According to HSE06, CaMgS2 (space group R-3m, rhombohedral) has a computed least direct gap of 4.75 eV. At the r²SCAN level, Cu2ZnSiSe2S2 (space group Pc, monoclinic) shows a computed least direct gap of 1.73 eV. At the HSE06 level, Zn2SiSe4 (space group I-42m, tetragonal) shows a computed least direct gap of 3.21 eV, a computed band gap with spin-orbit coupling of 3.03 eV, a density of 4.63 g/cm³ and an energy above competing phases of 22 meV/atom. At the HSE06 level, HgCd5O6 (space group C2/m, monoclinic) shows a computed least direct gap of 0.33 eV. According to HSE06, Tl3NbSe4 (space group I-43m, cubic) has a computed least direct gap of 2.61 eV and a computed band gap with spin-orbit coupling of 2.25 eV. At the HSE06 level, SrB4O7 (space group Pmn21) shows a computed least direct gap of 9.59 eV and a computed band gap with spin-orbit coupling of 9.22 eV. When it is measured, the optical gap is 10.33 eV (orthorhombic Pmn21, optical absorption edge). At the HSE06 level, KTaO(P2O7) (space group P2_1/c, monoclinic) shows a computed least direct gap of 6.02 eV. At the HSE06 level, Pb3SnTe4 (space group R3m, rhombohedral) shows a computed least direct gap of 0.40 eV. According to HSE06, CsBaBr3 (space group R3c, rhombohedral) has a computed least direct gap of 5.64 eV and a computed band gap with spin-orbit coupling of 5.49 eV. According to r²SCAN+rVV10, Ti2Sn3O10 (space group Cmm2, orthorhombic) has a computed least direct gap of 2.35 eV. According to HSE06, Na2Al2O(BO3)2 (space group P-31c, trigonal) has a computed least direct gap of 6.10 eV, a density of 2.49 g/cm³ and an energy above competing phases of 8 meV/atom. When Na2Al2O(BO3)2 (P-31c) is measured, the density is 2.532 g/cm³ (trigonal, powder, calculated from X-ray cell, X-ray Rietveld refinement). According to HSE06, Bi2Ti4O11 (space group C2/m) has a computed least direct gap of 3.99 eV and a computed band gap with spin-orbit coupling of 3.37 eV. In experiments on Bi2Ti4O11 (monoclinic, C2/c), the optical gap is 3.24 eV (powder, UV-Vis diffuse reflectance). According to HSE06, SnSiSe3 (space group C2/m, monoclinic) has a computed least direct gap of 1.48 eV. At the HSE06 level, NOBr (nitrosyl bromide) (space group Pnma, orthorhombic) shows a computed least direct gap of 2.49 eV. According to HSE06, sodalite-type C4A3 has a computed least direct gap of 5.62 eV. At the HSE06 level, CuAlBr4 (cuprous aluminum tetrabromide) (space group P-42c, tetragonal) shows a computed least direct gap of 4.11 eV. As measured, CuAlBr4 (P-42c) has an optical gap of 4.39 eV (powder, diffuse reflectance onset). According to HSE06, sillenite Bi12GeO20 has a computed least direct gap of 3.97 eV and a computed band gap with spin-orbit coupling of 3.28 eV. Experimentally, it has a band gap of 3.25 eV (optical). According to HSE06, Rb2ZnCl4 (rubidium zinc chloride) (space group Pnma, orthorhombic) has a computed least direct gap of 5.94 eV and a computed band gap with spin-orbit coupling of 5.93 eV. According to HSEsol, SmAgO2 (space group R-3m, rhombohedral) (remark: 4f levels left out) has a computed least direct gap of 4.10 eV and a computed band gap with spin-orbit coupling of 3.89 eV. At the HSE06 level, CrNbO4 (chromium orthoniobate) (space group C2/m, monoclinic) shows a computed least direct gap of 4.02 eV and a computed band gap with spin-orbit coupling of 3.90 eV. As measured, CrNbO4 (alloy, P42/mnm) has a band gap of 2.39 eV (UV-vis diffuse reflectance). According to HSE06, Rb2Cd2Si2O7 (space group P-31m) has a computed least direct gap of 4.80 eV. At the r²SCANh level, Sr2Zn3(PO4)2(TeO3)2 (space group P2_1/c, monoclinic) shows a computed least direct gap of 5.42 eV, a density of 4.86 g/cm³ and an energy above competing phases of -11 meV/atom. According to HSE06, TlBS2 (space group R-3m) has a computed least direct gap of 2.64 eV and a computed band gap with spin-orbit coupling of 2.40 eV. At the HSE06 level, Bi5O7I (space group Ibca) shows a computed least direct gap of 3.83 eV.